| compound | symmetry | system | observed | method | remark | result |
|---|---|---|---|---|---|---|
| YPtBi | #160 | Zn_Pt, doped with 12.5% zinc and biaxially strained by -1.5% in the (111) plane | - | PBEsol | - | lattice parameter a 4.631 Å; lattice parameter c 11.76 Å; doped-site bond distance d_avg, averaged over the 8 nearest neighbours 2.905 Å; relative change in mean atomic volume 0.949 % |
| wurtzite AlAs | P63mc | - | AlAs (phase not stated): density = 3760 kg/m³, or 3.76 g/cm³ (4 K) | r2SCAN | - | lattice parameter a 4.005 Å; lattice parameter c 6.589 Å; theoretical density 3.697 g/cm^3; ⟨d_NN⟩ 2.456 Å; minimum interatomic distance 2.456 Å |
| Bi2O2Se | #139 | - | a = 3.88, c = 12.16 Å (tetragonal layered) | PBE | - | lattice parameter a 3.925 Å; lattice parameter c 12.39 Å; theoretical density 9.203 g/cm^3; ⟨d_NN⟩ 2.537 Å; minimum interatomic distance 2.341 Å |
| ZnSiN2 | #160 | B_Si, on 1 of 7 sublattice sites | - | PBEsol | - | lattice parameter a 3.012 Å; lattice parameter c 15.43 Å; mean dopant–nearest-neighbour distance 1.431 Å; relative change in mean atomic volume -3.093 % |
| ordered MgS0.25Se0.75 | #6 | As_S, on 1 of 4 sublattice sites | - | PBEsol | - | lattice parameter a 6.649 Å; length of lattice vector b 4.210 Å; lattice parameter c 7.282 Å; doped-site bond distance d_avg, averaged over the 4 nearest neighbours 2.608 Å; relative change in mean atomic volume 1.156 % |
| Zn3Ti2Ge3 | C2/m | Ga substituting for Zn (next to 2 Ge, 4 Ti and 6 Zn), 16.7% Ga | - | PBEsol | - | lattice parameter a 9.423 Å; length of lattice vector b 3.721 Å; lattice parameter c 7.451 Å; doped-site bond distance d_avg, averaged over the 12 nearest neighbours 2.785 Å; relative change in mean atomic volume 0.062 % |
| TiAl | #187 | - | TiAl (P4/mmm): density = 3.91 g/cm³ | PBEsol | - | lattice parameter a 2.850 Å; lattice parameter c 4.618 Å; theoretical density 3.825 g/cm^3; ⟨d_NN⟩ 2.835 Å; minimum interatomic distance 2.835 Å |
| 2Ha-TaSe2 | - | - | a = 3.436 Å (2H (C27)) | r²SCAN+D3(BJ) | - | lattice parameter a 3.448 Å; lattice parameter c 12.78 Å |
| face-centered cubic Pt | - | Ni_Pt, 12.5% Ni-doped | - | r2SCAN | - | lattice parameter a 3.904 Å; doped-site bond distance d_avg, averaged over the 12 nearest neighbours 2.761 Å; relative change in mean atomic volume -2.984 % |
| CoAl3 | #166 | - | - | PBEsol | - | lattice parameter a 2.804 Å; lattice parameter c 24.65 Å; theoretical density 4.151 g/cm^3; ⟨d_NN⟩ 2.517 Å; minimum interatomic distance 2.422 Å |
| Li6LaYBi4 | P2/m | Ge substituting for Bi (next to 2 La, 7 Li and 1 Y), 1 in 8 | - | PBE | - | lattice parameter a 7.367 Å; length of lattice vector b 4.664 Å; lattice parameter c 8.065 Å; doped-site bond distance d_avg, averaged over the 10 nearest neighbours 3.004 Å; relative change in mean atomic volume -2.581 % |
| ordered Hf0.8Zr0.2S2 | - | As_S (site 3 of 3) in a sheet, 10% As-doped | - | PBEsol | - | lattice parameter a 6.220 Å; length of lattice vector b 17.87 Å; separation of the outermost nuclei along the surface normal 3.164 Å; doped-site bond distance d_avg, averaged over the 3 nearest neighbours 2.677 Å; relative change in area per atom -0.868 % |
| Si6Ge5Sn | #156 | P_Si (site 4 of 6), on 1 of 18 sublattice sites | - | PBEsol | - | lattice parameter a 3.977 Å; lattice parameter c 19.42 Å; doped-site bond distance d_avg, averaged over the 4 nearest neighbours 2.477 Å; relative change in mean atomic volume -0.178 % |
| ordered Mo0.5W0.5S2 | #187 | - | - | PBE+D3(BJ) | - | lattice parameter a 3.152 Å; lattice parameter c 12.12 Å |
| ordered Cd0.5Zn0.5O | #156 | Cu_Zn (site 2 of 2), on 1 of 8 sublattice sites | - | PBE | - | lattice parameter a 3.449 Å; lattice parameter c 11.29 Å; doped-site bond distance d_avg, averaged over the 4 nearest neighbours 2.043 Å; relative change in mean atomic volume -0.159 % |
| Ni3Sn-type ZrNi3 | - | - | a = 5.309, c = 4.303 Å (diffraction) | r2SCAN | - | lattice parameter a 5.265 Å; lattice parameter c 4.272 Å |
| ordered CdSe0.5Te0.5 | #156 | - | - | PBEsol | - | lattice parameter a 4.433 Å; lattice parameter c 7.256 Å; theoretical density 5.800 g/cm^3; ⟨d_NN⟩ 2.675 Å; minimum interatomic distance 2.630 Å |
| ZnGaAlO4 | #74 | - | - | r2SCAN | - | lattice parameter a 5.760 Å; length of lattice vector b 5.835 Å; lattice parameter c 8.220 Å |
| TiS2 | #141 | vanadium incorporated on the titanium sublattice, on 1 of 8 sublattice sites | - | PBEsol | - | lattice parameter a 6.759 Å; lattice parameter c 9.501 Å; doped-site bond distance d_avg, averaged over the 6 nearest neighbours 2.349 Å; relative change in mean atomic volume -2.365 % |
| TiCuAl3 | #156 | - | - | PBEsol | - | lattice parameter a 4.166 Å; lattice parameter c 5.406 Å |
| RbWN2F | #123 | - | - | PBE | - | lattice parameter a 3.983 Å; lattice parameter c 4.397 Å |
| HfSnS4 | #12 | - | - | PBE+D3(BJ) | - | lattice parameter a 23.89 Å; length of lattice vector b 3.624 Å; lattice parameter c 6.359 Å; theoretical density 5.291 g/cm^3; ⟨d_NN⟩ 2.547 Å; angle between the a and c axes of the conventional cell 104.0 ° |
| 3R-Ta2CS2 | - | I_S, on 1 of 14 sublattice sites | - | PBE+D3(BJ) | - | lattice parameter a 3.272 Å; lattice parameter c 25.80 Å; doped-site bond distance d_avg, averaged over the 3 nearest neighbours 2.848 Å; relative change in mean atomic volume 3.459 % |
| ordered Hf0.5Zr0.5N | #187 | F_N, on 1 of 18 sublattice sites | - | LDA | - | lattice parameter a 3.128 Å; lattice parameter c 5.402 Å; doped-site bond distance d_avg, averaged over the 6 nearest neighbours 2.350 Å; relative change in mean atomic volume 0.690 % |
| ordered Ta0.5Nb0.5N | #26 | Ti_Ta, 25% Ti-doped | - | PBE | - | lattice parameter a 3.218 Å; length of lattice vector b 5.666 Å; lattice parameter c 5.688 Å; doped-site bond distance d_avg, averaged over the 4 nearest neighbours 2.066 Å; relative change in mean atomic volume -0.444 % |
| TaMo3S8 | P-6m2 | Fe substituting for Mo (site 1 of 2), 1 in 9 | - | PBE+D3(BJ) | - | lattice parameter a 3.188 Å; lattice parameter c 23.89 Å; doped-site bond distance d_avg, averaged over the 6 nearest neighbours 2.309 Å; relative change in mean atomic volume -0.840 % |
| Co2GaAs | #4 | - | - | PBE | - | lattice parameter a 4.638 Å; length of lattice vector b 4.623 Å; lattice parameter c 4.711 Å; theoretical density 8.641 g/cm^3; ⟨d_NN⟩ 2.345 Å; angle between the a and c axes of the conventional cell 92.86 ° |
| ordered Ge0.75Si0.25O2 | #5 | In_Ge (site 2 of 2), on 1 of 6 sublattice sites | - | r2SCAN | doubtful | lattice parameter a 7.157 Å; length of lattice vector b 7.138 Å; lattice parameter c 7.084 Å; doped-site bond distance d_avg, averaged over the 4 nearest neighbours 2.032 Å; relative change in mean atomic volume 3.736 % |
| Ti5Te4 | #87 | - | a = 10.16, c = 3.77 Å (Te4Ti5 type) | PBEsol | - | lattice parameter a 10.08 Å; lattice parameter c 3.659 Å |
| HfO2 | Pca21 | - | - | PBE | - | lattice parameter a 5.288 Å; length of lattice vector b 5.069 Å; lattice parameter c 5.100 Å |
| MoH | #131 | F_H, 25% F-doped | - | PBEsol | - | lattice parameter a 2.982 Å; lattice parameter c 4.655 Å; doped-site bond distance d_avg, averaged over the 4 nearest neighbours 2.138 Å; relative change in mean atomic volume 11.94 % |
| Hf4NbC3N2 | Imm2 | - | - | r2SCAN | - | lattice parameter a 3.239 Å; length of lattice vector b 4.536 Å; lattice parameter c 16.13 Å; theoretical density 12.20 g/cm^3; ⟨d_NN⟩ 2.250 Å; minimum interatomic distance 2.228 Å |